Computed values

Compound; Space group; System; Method; Result; expt.
NaAu3Se2; P-3m1, no. 164; -; PBE; lowest optical phonon frequency at Γ (imaginary shown as negative) -38.69 cm⁻¹; -
Hf3S5Se; -; atomically thin sheet, ε_biax = +1.5% in plane; rev-vdW-DF2; valence band maximum below the vacuum level 6.58 eV; -
wurtzite ZnSe; P63mc; +2.4% biaxial strain in the (10-10) plane; Stillinger-Weber (force field); volume per atom 23.4 Å^3/atom; unstrained ZnSe (P63mc): volume = 22.39 Å³/atom (diffraction)
InAl3Sb2As2; Amm2, no. 38; -; MACE-MPA-0 (machine-learned potential); "VRH shear modulus G 25.13 GPa; modulus of elasticity (Hill average) 65.22 GPa; Poisson's ratio (Hill) 0.298; Vickers hardness predicted by an empirical model 3.794 GPa; polycrystalline longitudinal elastic wave velocity vl 4.459 km s⁻¹; vt (polycrystal) 2.392 km s⁻¹"; -
In2AuSb3; Cm, no. 8; Imm2 ordering; PBEsol; "lattice parameter a 7.623 Å; b-axis length 13.92 Å; length of lattice vector c 4.595 Å; density ρ 6.739 g/cm^3; average nearest-neighbor distance 2.708 Å"; -
Na6PBi; P-6m2, no. 187; biaxial ε∥ = +1.5%, (0001) plane; PBEsol; "lattice parameter a 5.260 Å; length of lattice vector c 9.177 Å; density ρ 2.854 g/cm^3; average nearest-neighbor distance 2.959 Å; shortest Bi–neighbor distance in the first coordination shell 3.037 Å; longest Bi bond length in the first coordination shell 3.473 Å"; -
Ga3As2Bi; I-4m2, no. 119; in the unit cell of Ga3As2Sb; PBE; "average nearest-neighbor distance 2.530 Å; Bi-site bond length averaged over the 4 nearest neighbours 2.682 Å"; -
In6Se7; P2_1/m, no. 11; -; PET-MAD-S 1.6 (machine-learned potential); "VRH shear modulus G 19.11 GPa; modulus of elasticity (Hill average) 49.31 GPa; Poisson's ratio (Hill) 0.291; polycrystalline longitudinal elastic wave velocity vl 3.274 km s⁻¹; vt (polycrystal) 1.779 km s⁻¹; θD^el 198.8 K"; -